formula  space group  case  experiment  theory  remark  result
PdNbTiHf (110) surface  P4mm, no. 99  4.6 Å film  -  HSE06  doubtful: it includes the strain energy of another functional's geometry  specific surface energy 1.89 J/m2
AgAuZr4 (110) surface  P4/mmm, no. 123  9.2 Å film  -  SG4  doubtful: it includes the strain energy of another functional's geometry  specific surface energy 1.90 J/m2
Ru2LaMgGe2  P4mm, no. 99  Ni(Ru), 1 in 8  -  HSE06  doubtful: it includes the strain energy of another functional's geometry  substitution energy E_sub 0.74 eV
Al3CuNi2 (110) surface  P4/mmm, no. 123  6.1 Å film  -  PBEsol  -  electronic DOS in a window of about ±0.2 eV centered on the Fermi energy 0.435 states/eV per atom
CrLaF6  Fm-3m, no. 225  Cr(La)×, 32-atom cell  -  r2SCAN+rVV10  -  total spin moment per cell 15 Bohr magnetons; maximum local spin moment 2.686 Bohr magnetons
ordered In0.6Al0.4Sb  I-4m2, no. 119  v(Sb)× (next to 2 Al and 2 In), 30-atom cell  -  HSE06  doubtful: the run may have ended in a false, metastable or unconverged electronic or spin state  calculated largest energy gap near the Fermi level 0.254 eV; calculated energy of the lowest unoccupied state relative to the highest occupied state 0.000 eV; total spin moment per cell 0.000 Bohr magnetons; maximum local spin moment 0.000 Bohr magnetons
Cu5Ge (100) surface  Cmmm, no. 65  7.3 Å film  -  HISS  doubtful: it includes the strain energy of another functional's geometry  specific surface energy 1.30 J/m2
Ta2Nb4CN5  C2/m  (100) surface, 5.6 Å film  -  r2SCAN+SOC  -  specific surface energy 2.62 J/m2
AgCuO2  I4_122, no. 98  -  -  HSE06  -  E_f -0.12 eV/atom
CaYSeS  R3m  -  -  MACE-MPA-0 (machine-learned potential)  -  lowest ω_opt(Γ) (< 0 if imaginary) 130.4 cm⁻¹
NiV2Se6  C2/m  Sn substituting for V, 1 in 6  -  HSE06+D3(BJ)  -  electronic DOS in a window of about ±0.4 eV centered on the Fermi energy 0.197 states/eV per atom
AuRbSe (100) surface  Cmcm, no. 63  10.1 Å film  -  HISS  -  ionization energy 4.95 eV
hexagonal InGaO3  P63/mmc  Pb substituting for In, 16.7% Pb  -  r2SCAN  -  total spin moment per cell 0.938 Bohr magnetons; maximum local spin moment 0.197 Bohr magnetons
gamma-MoC  P-6m2  Pd substituting for Mo, 1 in 18  -  r2SCAN  -  substitution energy E_sub 3.46 eV
Al2TaTi3C2  P3m1, no. 156  Hf(Ti) (site 2 of 3), 1 in 12  -  r2SCAN  -  cell length a 3.067 Å; unit-cell edge length c 13.84 Å; ⟨d⟩ from the doped site to its 3 NNs 2.204 Å; relative change in mean atomic volume 1.215 %
ordered Mg0.5Zn0.5SiP2  I-4, no. 82  Au(Mg), 1 in 5  -  PBEsol  -  substitution energy E_sub 1.51 eV
hexagonal Mn3Ge  P6_3/mmc, no. 194  Ir(Ge), 1 in 6  -  PBEsol  -  electronic DOS in a window of about ±0.4 eV centered on the Fermi energy 1.212 states/eV per atom; spin polarization near the Fermi level 34.04 %; total spin moment per cell 18.83 Bohr magnetons; maximum local spin moment 1.547 Bohr magnetons
Nb4TaGe3 (101) surface  I4/mcm, no. 140  9.1 Å film  -  HSE06  -  calculated band gap Eg 0.00 eV
FeYC  P4_2/mmc, no. 131  v(Y)×, 24-atom cell, from the pure elements  -  HSE06  doubtful: it includes the strain energy of another functional's geometry  formation energy 6.30 eV
AlB2N3  -  O substituting for N in a sheet, 8.33% O  -  TASK  -  ionization energy 1.95 eV
AgNCS  P2_1/m, no. 11  -  AgNCS (C2/c): formation enthalpy = 88 kJ/mol (298 K)  r2SCAN+D3(BJ)  -  E_f 0.19 eV/atom
CuPt2  -  (001)-oriented film, about 11 Å thick, with Ni for the outermost Pt  -  PBEsol  -  mean nearest-neighbour distance 2.489 Å; thickness d from the bottommost to the topmost atom 8.520 Å; distance from a substituted site to the nearest host atom in the film 2.419 Å
Al2NP  Pmn21  -  -  r2SCAN  -  volume 14.6 Å^3/atom
NbTaScYO8  P2, no. 3  -  -  PBE0  doubtful: the k-points may have missed a band edge, or a crossing of bands  calculated band gap Eg 6.00 eV